Pt9Zn2Sn in P4/mmm, Ni substituting for Pt (site 1 of 4), 1 in 18 by r²SCAN -> unit cell dimension a 3.936 angstrom, unit cell dimension c 11.70 angstrom, ⟨d<sub>NN</sub>⟩ (dopant site, 12-fold coordination) 2.788 angstrom, atomic volume change ΔΩ/Ω<sub>0</sub> -1.208 %
zirconium molybdenum nitride Zr<sub>3</sub>Mo<sub>3</sub>N<sub>4</sub> in R32 by r²SCAN -> unit cell dimension a 5.299 angstrom, unit cell dimension c 15.69 angstrom
Hf3Co in Cmcm, Rh substituting for Co, 25% Rh by r²SCAN -> unit cell dimension a 3.251 angstrom, lattice parameter b 10.87 angstrom, unit cell dimension c 8.791 angstrom, ⟨d<sub>NN</sub>⟩ (dopant site, 6-fold coordination) 2.656 angstrom, atomic volume change ΔΩ/Ω<sub>0</sub> 1.566 %
Ta-Mo compound Ta<sub>4</sub>Mo<sub>5</sub> in I4/mmm by r²SCAN -> unit cell dimension a 9.666 angstrom, unit cell dimension c 3.198 angstrom
Ta-Nb-Cr-Ru compound TaNbCrRu, thin (110)-oriented layer, thickness ≈ 11 Å by GGA-PBEsol -> unit cell dimension a 4.372 angstrom, lattice parameter b 6.225 angstrom, mean nearest-neighbour distance 2.593 angstrom, thickness t measured between outermost atomic centres 8.804 angstrom
yttrium zinc selenide Y<sub>4</sub>ZnSe<sub>3</sub> in Pm-3m by r²SCAN -> unit cell dimension a 5.789 angstrom
rubidium lithium aluminum hydride Rb<sub>2</sub>LiAlH<sub>6</sub> in Fm-3m, K-for-Rb substitution, 1 out of 8 by r²SCAN -> unit cell dimension a 8.040 angstrom, ⟨d<sub>NN</sub>⟩ (dopant site, 12-fold coordination) 2.804 angstrom, atomic volume change ΔΩ/Ω<sub>0</sub> -1.059 %
Zr-Mn-Rh compound ZrMnRh<sub>2</sub> in P4/mmm by GGA-PBEsol (remark: not the ground state) -> unit cell dimension a 4.216 angstrom, unit cell dimension c 3.436 angstrom
sodium chromium oxide NaCr<sub>3</sub>O<sub>8</sub> in C2/m by r²SCAN -> unit cell dimension a 8.450 angstrom, lattice parameter b 5.461 angstrom, unit cell dimension c 6.792 angstrom; vs lab value: a = 8.496, b = 5.476, c = 6.799 Å (X-ray powder diffraction, on the paper's own axes)
hafnium niobium germanide Hf<sub>2</sub>NbGe<sub>2</sub> in P4/mbm by r²SCAN -> unit cell dimension a 6.928 angstrom, unit cell dimension c 3.753 angstrom, density 10.97 g/cc, mean nearest-neighbour distance 2.637 angstrom, mean separation ⟨d⟩ between niobium and its 4 closest neighbors 2.718 angstrom
Zn<sub>2</sub>SSe in Pm, N-for-Se substitution (site 2 of 4), 1 out of 8 by r²SCAN -> unit cell dimension a 6.663 angstrom, lattice parameter b 3.838 angstrom, unit cell dimension c 12.68 angstrom, ⟨d<sub>NN</sub>⟩ (dopant site, 4-fold coordination) 1.969 angstrom, atomic volume change ΔΩ/Ω<sub>0</sub> -4.030 %
L10 NiFe in P4/mmm, Pb substituting for Fe, 1 in 16 by r²SCAN -> unit cell dimension a 2.543 angstrom, unit cell dimension c 3.562 angstrom, ⟨d<sub>NN</sub>⟩ (dopant site, 12-fold coordination) 2.634 angstrom, atomic volume change ΔΩ/Ω<sub>0</sub> 3.130 %
manganese nickel silicide Mn<sub>2</sub>Ni<sub>3</sub>Si in P6<sub>3</sub>/mmc, Cu-for-Si substitution, 1 out of 6 by r²SCAN -> unit cell dimension a 4.771 angstrom, unit cell dimension c 7.326 angstrom, ⟨d<sub>NN</sub>⟩ (dopant site, 6-fold coordination) 2.372 angstrom, atomic volume change ΔΩ/Ω<sub>0</sub> 0.280 %
La-Ru-Pt-Pd compound La<sub>6</sub>RuPt<sub>2</sub>Pd in R3 by r²SCAN -> unit cell dimension a 7.252 angstrom, unit cell dimension c 20.22 angstrom
Bi<sub>2</sub>OS<sub>2</sub> in Cmme, I-for-S substitution (4-fold site), 1 out of 12 by r2SCAN+D3(BJ) -> unit cell dimension a 5.623 angstrom, lattice parameter b 5.688 angstrom, unit cell dimension c 14.06 angstrom, atomic volume change ΔΩ/Ω<sub>0</sub> 3.846 %
AgAlO<sub>2</sub> (silver aluminum oxide) in I-42d by HSE -> unit cell dimension a 4.988 angstrom, unit cell dimension c 8.195 angstrom, density 5.435 g/cc, mean nearest-neighbour distance 1.923 angstrom, closest atom–atom distance 1.761 angstrom